{"formula": "P2Se3", "sg": "#14", "xc": "Boltzmann equation in r²SCAN+rVV10", "remark": "relaxed again to a volume 10% larger than its try's", "share of the lattice thermal conductivity that is tunnelling between modes at 300 K by the Boltzmann equation in r2SCAN [%]": 4.16, "ratio of the best direction's lattice thermal conductivity to the worst's at 300 K by the Boltzmann equation in r2SCAN": 7.09, "lattice thermal conductivity in r2SCAN with dispersion forces at 300 K in the worst direction [W/(m K)]": 0.79, "mean width of the phonons, as a share of their frequency, in r2SCAN with dispersion forces at 300 K [%]": 1.0, "mean lattice thermal conductivity at 300 K by the Boltzmann equation in r2SCAN [W/(m K)]": 2.93}
{"formula": "Cu2CdSnTe2Se2", "sg": "#5", "xc": "Boltzmann equation in r²SCAN+rVV10", "share of the lattice thermal conductivity that is tunnelling between modes at 300 K by the Boltzmann equation in r2SCAN [%]": 2.25, "ratio of the best direction's lattice thermal conductivity to the worst's at 300 K by the Boltzmann equation in r2SCAN": 1.21, "lattice thermal conductivity in its worst direction at 300 K by the Boltzmann equation in r2SCAN [W/(m K)]": 3.46, "mean width of the phonons, as a share of their frequency, at 300 K by the Boltzmann equation in r2SCAN [%]": 2.69, "mean lattice thermal conductivity in r2SCAN with dispersion forces at 300 K [W/(m K)]": 3.92}
{"formula": "K2NaGaAs2", "sg": "#72", "xc": "Boltzmann equation in r²SCAN+rVV10", "share of the lattice thermal conductivity that is tunnelling between modes at 300 K by the Boltzmann equation in r2SCAN [%]": 7.00, "ratio of the best direction's lattice thermal conductivity to the worst's at 300 K by the Boltzmann equation in r2SCAN": 2.21, "lattice thermal conductivity in its worst direction at 300 K by the Boltzmann equation in r2SCAN [W/(m K)]": 1.22, "mean width of the phonons, as a share of their frequency, at 300 K by the Boltzmann equation in r2SCAN [%]": 1.90, "mean lattice thermal conductivity in r2SCAN with dispersion forces at 300 K [W/(m K)]": 1.97}
{"formula": "NaScSi2O6", "sg": "#15", "xc": "Boltzmann equation in r²SCAN", "share of the lattice thermal conductivity that is tunnelling between modes at 300 K by the Boltzmann equation in r2SCAN [%]": 11.92, "ratio of the best direction's lattice thermal conductivity to the worst's at 300 K by the Boltzmann equation in r2SCAN": 1.74, "lattice thermal conductivity in its worst direction at 300 K by the Boltzmann equation in r2SCAN [W/(m K)]": 3.86, "mean width of the phonons, as a share of their frequency, at 300 K by the Boltzmann equation in r2SCAN [%]": 2.08, "mean lattice thermal conductivity in r2SCAN at 300 K [W/(m K)]": 4.86}
{"formula": "AgCuHgSnTe4", "sg": "I-4", "xc": "Boltzmann equation in r²SCAN+rVV10", "share of the lattice thermal conductivity that is tunnelling between modes at 300 K by the Boltzmann equation in r2SCAN [%]": 5.42, "mean width of the phonons, as a share of their frequency, at 300 K by the Boltzmann equation in r2SCAN [%]": 4.08}
{"formula": "CaSO3", "sg": "#62", "xc": "Boltzmann equation in r²SCAN", "share of the lattice thermal conductivity that is tunnelling between modes at 300 K by the Boltzmann equation in r2SCAN [%]": 15.45, "ratio of the best direction's lattice thermal conductivity to the worst's at 300 K by the Boltzmann equation in r2SCAN": 1.27, "lattice thermal conductivity in its worst direction at 300 K by the Boltzmann equation in r2SCAN [W/(m K)]": 2.57, "mean width of the phonons, as a share of their frequency, at 300 K by the Boltzmann equation in r2SCAN [%]": 3.48, "mean lattice thermal conductivity in r2SCAN at 300 K [W/(m K)]": 2.81}
{"formula": "wurtzite CdSe", "sg": "#186", "xc": "Boltzmann equation in r²SCAN", "share of the lattice thermal conductivity that is tunnelling between modes at 300 K by the Boltzmann equation in r2SCAN [%]": 0.90, "ratio of the best direction's lattice thermal conductivity to the worst's at 300 K by the Boltzmann equation in r2SCAN": 1.13, "lattice thermal conductivity in its worst direction at 300 K by the Boltzmann equation in r2SCAN [W/(m K)]": 6.59, "mean width of the phonons, as a share of their frequency, at 300 K by the Boltzmann equation in r2SCAN [%]": 2.92, "mean lattice thermal conductivity at 300 K by the Boltzmann equation in r2SCAN [W/(m K)]": 6.87, "measured": "thermal conductivity 9 W/(m K) (295 K)"}
{"formula": "AgZnGaTe3", "sg": "#8", "xc": "Boltzmann equation in r²SCAN", "share of the lattice thermal conductivity that is tunnelling between modes at 300 K by the Boltzmann equation in r2SCAN [%]": 2.07, "ratio of the lattice thermal conductivity in r2SCAN at 300 K in the best direction to that in the worst": 1.31, "lattice thermal conductivity in r2SCAN at 300 K in the worst direction [W/(m K)]": 2.71, "mean width of the phonons, as a share of their frequency, in r2SCAN at 300 K [%]": 2.1, "mean lattice thermal conductivity at 300 K by the Boltzmann equation in r2SCAN [W/(m K)]": 3.08}